{"formula": "trigonal indium gallium antimonide In5GaSb6", "sg": "#156", "xc": "PET-MAD-S 1.6 (machine-learned potential)", "mean atomic volume [A^3/atom]": 34.0}
{"formula": "tetragonal ordered GaAs0.25P0.75", "sg": "#121", "xc": "DFT (r2SCAN)", "mean atomic volume [A^3/atom]": 20.8}
{"formula": "Gd2AsN", "sg": "P4/mmm", "xc": "PET-OMat-S (machine-learned potential)", "mean atomic volume [A^3/atom]": 21.0}
{"formula": "cubic intermetallic ZnSc2Au", "sg": "#225", "xc": "DFT-LDA", "mean atomic volume [A^3/atom]": 17.8}
{"formula": "LaPd2Ga", "sg": "R-3m", "xc": "hybrid DFT (HSE06)", "mean atomic volume [A^3/atom]": 20.8}
{"formula": "Ta4Au", "sg": "Fmmm", "case": "-3% biaxial strain in the (010) plane", "xc": "DFT (PBEsol)", "mean atomic volume [A^3/atom]": 17.0}
{"formula": "monoclinic ordered In0.25Ga0.75Sb", "sg": "#8", "xc": "PET-OMat-S (machine-learned potential)", "mean atomic volume [A^3/atom]": 31.6}
{"formula": "Tl3TeBr", "sg": "C2/m", "case": "+3% biaxial strain in the (100) plane", "xc": "hybrid DFT (HSE06)", "mean atomic volume [A^3/atom]": 38.8}
{"formula": "Ba2TeCl2", "sg": "P-3m1", "xc": "DFT (r2SCAN)", "mean atomic volume [A^3/atom]": 37.3}
{"formula": "orthorhombic Cu2BaGeSe4", "sg": "#23", "case": "(001) plane strained biaxially by -1.5%", "xc": "DFT-LDA", "mean atomic volume [A^3/atom]": 23.5}
{"formula": "orthorhombic strontium hafnium oxide Sr2HfO4", "sg": "#55", "case": "(001) plane strained biaxially by +3%", "xc": "hybrid DFT (HSE06)", "mean atomic volume [A^3/atom]": 15.5}
{"formula": "orthorhombic Hg3Se2Te", "sg": "#21", "xc": "PET-OMAD-S+D3(BJ) (machine-learned potential)", "mean atomic volume [A^3/atom]": 29.6}
{"formula": "trigonal Al2PbSi2O8", "sg": "#147", "xc": "DFT (r2SCAN)", "mean atomic volume [A^3/atom]": 13.8}
{"formula": "trigonal MoSn2S2Se4", "sg": "#164", "xc": "rVV10", "remark": "doubtful: two programs disagree under rVV10", "mean atomic volume [A^3/atom]": 24.7}
{"formula": "tetragonal cesium zinc bismuth arsenide CsZn4BiAs2", "sg": "#123", "case": "at a pressure of 1 GPa", "xc": "DFT (r2SCAN)", "mean atomic volume [A^3/atom]": 24.7}
{"formula": "NiAlP", "sg": "F-43m", "xc": "DFT (r2SCAN)", "mean atomic volume [A^3/atom]": 13.3}
{"formula": "cubic intermetallic YAg2Al", "sg": "#225", "xc": "optB88-vdW", "mean atomic volume [A^3/atom]": 19.9}
{"formula": "orthorhombic vanadium chromium boride VCr3B2", "sg": "#42", "case": "[001] axis strained uniaxially by +1.6%", "xc": "PET-OMat-S (machine-learned potential)", "mean atomic volume [A^3/atom]": 9.8}
{"formula": "orthorhombic In4Sb3Se", "sg": "#25", "xc": "r2SCAN-L", "mean atomic volume [A^3/atom]": 28.1}
{"formula": "gamma-GaSe", "case": "[11-20] axis strained uniaxially by +1.6%", "xc": "rVV10", "mean atomic volume [A^3/atom]": 25.8, "measured": "unstrained GaSe (P63/mmc): volume 24.24 Å³/atom (diffraction)"}
{"formula": "zinc-blende InSb", "sg": "#216", "xc": "hybrid DFT (HSE06)", "mean atomic volume [A^3/atom]": 35.1, "measured": "volume 33.85 Å³/atom (diffraction)"}
{"formula": "trigonal SrGe2S3", "sg": "#164", "xc": "SCAN", "mean atomic volume [A^3/atom]": 22.4}
{"formula": "tetragonal lithium indium oxide LiInO2", "sg": "#122", "xc": "MACE-MPA-0 (machine-learned potential)", "mean atomic volume [A^3/atom]": 13.4}
{"formula": "tetragonal intermetallic ZrZn2Ga", "sg": "#139", "xc": "r2SCAN+SOC", "mean atomic volume [A^3/atom]": 16.9}
{"formula": "Cd2SeTe", "sg": "Pmm2", "xc": "BEEF-vdW", "mean atomic volume [A^3/atom]": 33.8}
{"formula": "tetragonal K3O4Br", "sg": "#139", "xc": "HSEsol", "mean atomic volume [A^3/atom]": 21.8}
{"formula": "monoclinic SiSSe", "sg": "#9", "xc": "DFT-LDA", "mean atomic volume [A^3/atom]": 22.5}
{"formula": "tetragonal silver copper gallium selenide AgCuGa2Se4", "sg": "#121", "xc": "DFT (r2SCAN)", "mean atomic volume [A^3/atom]": 23.3}
{"formula": "tetragonal cadmium hafnium antimonide CdHfSb", "sg": "#129", "xc": "DFT (r2SCAN)", "mean atomic volume [A^3/atom]": 23.5}
{"formula": "Ba2SnGe", "sg": "Amm2", "xc": "PBEsol+D3(BJ)", "mean atomic volume [A^3/atom]": 33.4}
{"formula": "orthorhombic Sn3S2Se", "sg": "#71", "xc": "DFT (PBEsol)", "mean atomic volume [A^3/atom]": 24.6}
{"formula": "beta1-AlCu3", "sg": "#225", "xc": "EAM (force field)", "mean atomic volume [A^3/atom]": 11.3}